According to GGA-PBEsol, a selenium atom occupying a phosphorus lattice site in Ga4PAs2Sb (P3m1) (substituted fraction x = 1/4) (remark: doubtful) has a ΔE_sub of 0.16 eV.

According to GGA-PBE, the (010) surface of GaNbO4 (Cmmm) (13.4 Å film) has an electron affinity of 5.26 eV.

At the r²SCAN level, a sheet of GaS (R3m) (4 layers) shows an ionization potential of 5.94 eV. Experimentally, GaS (P63/mmc) has an ionisation energy of 6.5 eV (ultraviolet photoemission in ultrahigh vacuum).

At the LDA level, a sheet of W2Mo2Se6TeS (remark: doubtful) shows an electron affinity of 3.89 eV.

At the GGA-PBE level, Al2AsSb (Pmm2) shows an average electron effective mass of 0.15 mₑ.

According to LDA, NbV4Si3 (I4/mcm) has an enthalpy of formation of -0.53 eV per atom.

According to RPBE, a neutral missing iridium atom in rutile-type iridium oxide (in the oxygen-rich limit, using a cell of 24 atoms) (remark: doubtful: it includes the strain energy of another functional's geometry) has a formation energy of 0.32 eV.

At the PBE+D3 level, HgZnSeTe (P3m1) (remark: doubtful: it includes the strain energy of another functional's geometry) shows an enthalpy of formation of -0.28 eV per atom.

According to MACE-MPA-0 (machine-learned potential), neutral antisite indium on the gallium sublattice (site 3 of 3) in InGaSb2 (P3m1) (36 atoms per supercell, pure elements as reference) has a formation energy of 0.02 eV.

At the PBE0 level, In2GaAlAs4 (Pmm2) shows a theoretical bandgap of 1.80 eV.

According to rev-vdW-DF2, an indium atom occupying a tin lattice site in SnMoSe4 (P-6m2) (substituted fraction x = 1/4) has an electronic DOS in a window of about ±0.4 eV centered on the Fermi energy of 0.300 states/eV per atom.

At the GGA-PBEsol level, K2Al2ZrO6 (R-3m) (remark: doubtful) shows an orientationally averaged effective hole mass (harmonic average) of 1.753 mₑ.

At the LDA level, a neutral oxygen interstitial in CuIn2O4 (Fd-3m) (28-atom supercell) shows a total spin magnetic moment of the cell of 1.813 μ_B and a largest local magnetic moment (spin contribution) of 0.487 μ_B.

At the AM05 level, the (11-20) surface of PtAgCu3 (R3m) (4.1 Å film) shows a theoretical bandgap of 0.00 eV.

At the revPBE level, InGaO3 (R3c) (remark: doubtful: it includes the strain energy of another functional's geometry) shows an enthalpy of formation of -1.49 eV per atom.

According to HSE, ZnCdO2 (P-4m2) (remark: doubtful: it includes the strain energy of another functional's geometry) has a mixing enthalpy with respect to F-43m ZnO and F-43m CdO of 27.56 meV per atom.

According to GGA-PBEsol, Al4PSbAs2 (Pm) has a mean interatomic distance between arsenic and its 4 nearest neighbouring atoms of 2.469 Å and a mean interatomic distance between antimony and its 4 nearest neighbouring atoms of 2.619 Å.

According to LDA, CaF2-type platinum dialuminide has an electronic DOS in a window of about ±0.4 eV centered on the Fermi energy of 0.396 states/eV per atom.

At the RPBE level, a (11-20)-oriented surface of hexagonal-diamond germanium (P63/mmc) (H-terminated 8.1 Å slab) shows an electron affinity of 3.00 eV.

According to GGA-PBEsol, a (001)-oriented surface of indium(I) iodide (InI) (Cmcm) (11.7 Å thick) has an ionization potential of 5.13 eV.

At the r²SCAN level, rutile magnesium fluoride shows an εs of 5.1. In experiments on it, the static permittivity is 5.5.

At the r2SCAN+D3(BJ) level, a neutral antimony interstitial in BiSbSeTe2 (P-1) (30 atoms per supercell, pure elements as reference) shows a formation energy of 2.21 eV.

At the GGA-PBEsol level, GeSi15 (Amm2) shows a theoretical maximum gap around the Fermi energy of 0.429 eV and a theoretical E_LUMO − E_HOMO of 0.429 eV.

At the MACE-MPA-0 (machine-learned potential) level, TaNb5N6 (R32) shows a compression modulus of 406 GPa.